DFT results

cubic titanium(IV) carbide
functional: LDA
density of states N(E) averaged over approximately E$_{F}$ ± 0.2 eV: 0.154 states/eV per atom
⟨v$_{F}$⟩: 5.536 10⁵ m/s

4H-ZnS in P63mc, started as P63mc (form 2)
functional: LDA
remark: doubtful: it includes the strain energy of another functional's geometry
relative energy E$_{rel}$ vs. the P63mc (form 1) polymorph: 1.20 meV per atom

TiTa in Cmmm, on the lattice of TiW
functional: PET-OMat-S (machine-learned potential)
wavenumber of the lowest-lying optical phonon at the Brillouin zone centre (negative if imaginary): -26.78 cm⁻¹

hexagonal-diamond germanium in P6$_{3}$/mmc, started as lonsdaleite
functional: RPBE
volume per atom: 24.5 Å³ per atom
expt.: Ge (Fd-3m): volume 22.63 Å³/atom (diffraction)

ZrTe2 in P-3m1, at 4 GPa
functional: PBE+D3(BJ)
product of resistivity and electron mean free path in the ab plane: 16.89 10⁻¹⁶ Ω m²
c-axis resistivity scaling figure of merit (ρ$_{0λ}$): 51.10 10⁻¹⁶ Ω m²

BiLuO3 in P3m1
functional: PBE
remark: doubtful
Hill shear modulus: 28.88 GPa
Young's modulus (Voigt–Reuss–Hill average): 80.78 GPa
Poisson's ratio (Voigt–Reuss–Hill average): 0.398
v$_{L}$ (polycrystal): 4.125 km/s
aggregate shear-wave velocity V$_{S}$: 1.695 km/s
Debye temperature derived from elastic moduli: 235.5 K

VWO5 in Amm2
functional: PBEsol
volume per atom: 12.4 Å³ per atom

Pd$_{3}$Ni$_{3}$GeSi$_{2}$ in P$\bar{6}$
functional: PBEsol
formation energy: -0.63 eV atom⁻¹

MoW$_{3}$ in Fm$\bar{3}$m, -1% biaxial strain in the (001) plane
functional: PET-MAD-S 1.6 (machine-learned potential)
ΔE vs. the undeformed cell: 4.556 meV per atom
average in-plane normal stress (+ tensile, − compressive): -4.570 GPa

Mg$_{3}$Y$_{2}$Sb$_{4}$ in P$\bar{4}$3m
functional: HSE06@PBE
theoretical band gap E$_{g}$: 1.64 eV

GeBi2Te4 in R-3m
functional: LDA
elastic tensor component C$_{13}$: 27.43 GPa
elastic tensor component C$_{33}$: 52.16 GPa
elastic tensor component C$_{44}$: 35.48 GPa

SmPtSi$_{3}$ in I4mm, -0.5% biaxial strain in the (001) plane
functional: PBE
lattice parameter a: 4.283 Å
cell parameter along the c axis: 9.776 Å
density: 7.957 g cm⁻³
average nearest-neighbor distance: 2.557 Å
d$_{min}$(Sm–first shell): 3.143 Å
longest center-to-vertex distance in the Sm coordination polyhedron: 3.418 Å

MgPbSSe in P3m1
functional: GW (G0W0 from LDA)
theoretical lowest direct band-gap energy E$_{dir}$: 2.441 eV

Cd$_{2}$Zn$_{8}$S$_{8}$TeSe in Pm, -1.5% uniaxial strain along [100]
functional: PBEsol
longest center-to-vertex distance in the S coordination polyhedron: 2.517 Å
average transverse strain: 0.456 %

Sn$_{2}$CTe$_{6}$ in C222
functional: PBE
density: 4.178 g cm⁻³
average nearest-neighbor distance: 2.496 Å
lattice parameter a: 7.177 Å
cell length b: 14.41 Å
cell parameter along the c axis: 7.802 Å
average Te-site bond length (first coordination sphere): 2.530 Å

Hf$_{2}$WSiO$_{8}$ in R3m
functional: PET-OMat-S (machine-learned potential)
wavenumber of the lowest-lying optical phonon at the Brillouin zone centre (negative if imaginary): -112.9 cm⁻¹

Ni3Si in Pm-3m, on the lattice of Ni3Ge
functional: LDA
⟨v$_{F}$⟩: 1.668 10⁵ m/s
maximum atom-resolved spin moment: 0.000 μ_B

In$_{2}$S$_{3}$ (diindium trisulfide) in R$\bar{3}$m, +1.5% biaxial strain in the (0001) plane, other dimensions held
functional: PBE+D3(BJ)
wavenumber of the lowest-lying optical phonon at the Brillouin zone centre (negative if imaginary): -94.24 cm⁻¹

L12 AuCu3 in Pm-3m, -0.8% biaxial strain in the (001) plane
functional: PBE
density of states N(E) averaged over approximately E$_{F}$ ± 0.2 eV: 0.294 states/eV per atom
ΔE vs. the undeformed cell: 0.658 meV per atom
average in-plane normal stress (+ tensile, − compressive): -1.058 GPa

InGaSSe, sheet, -0.5% biaxial strain in its plane
functional: HSE06@PBE
theoretical lowest direct band-gap energy E$_{dir}$: 2.173 eV

SnGeSi$_{2}$O$_{8}$ in Pmmm, +1.5% uniaxial strain along [010]
functional: rigid-ion Morse (force field)
ΔE vs. the undeformed cell: 2.120 meV per atom
uniaxial tensile stress (negative in compression): 4.710 GPa

RuV$_{4}$TaO$_{12}$ in Cmmm
functional: PET-OMat-S (machine-learned potential)
B$_{0}$: 202 GPa

IrCuAl6 in P-6m2, at 1.5 GPa
functional: r²SCAN
density of states N(E) averaged over approximately E$_{F}$ ± 0.2 eV: 0.300 states/eV per atom

AgBr (silver monobromide), sheet
functional: r²SCAN
ionization potential (IP): 6.71 eV

InAlBi$_{2}$ in R3m
functional: r²SCAN
remark: doubtful
density of states N(E) averaged over approximately E$_{F}$ ± 0.2 eV: 0.021 states/eV per atom

cubic perovskite BaMoO$_{3}$ in Pm$\bar{3}$m
functional: PBE
wavenumber of the lowest-lying optical phonon at the Brillouin zone centre (negative if imaginary): 141.1 cm⁻¹

Ge3Si5 in Cm, at 4 GPa
functional: mBJ
theoretical band gap E$_{g}$: 0.92 eV

Ta$_{4}$Ru$_{2}$C$_{3}$N$_{3}$ in P$\bar{6}$2m, +3% biaxial strain in the (10-10) plane, other dimensions held
functional: PBEsol
ΔE vs. the undeformed cell: 44.49 meV per atom
average in-plane normal stress (+ tensile, − compressive): 20.74 GPa

GeSi$_{4}$C$_{5}$ in R3m, -1.5% biaxial strain in the (0001) plane
functional: PBE
m$_{e}$*: 0.33 m0

YLuScAlO6 in R3
functional: PBEsol
volume per atom: 11.9 Å³ per atom

K$_{4}$CrPtF$_{12}$ in R$\bar{3}$m, +1.5% biaxial strain in the (0001) plane
functional: r²SCAN
maximum atom-resolved spin moment: 1.651 μ_B
ΔE vs. the undeformed cell: 0.806 meV per atom
average in-plane normal stress (+ tensile, − compressive): 0.535 GPa

YAgOTe in P3m1
functional: PBEsol
volume per atom: 22.4 Å³ per atom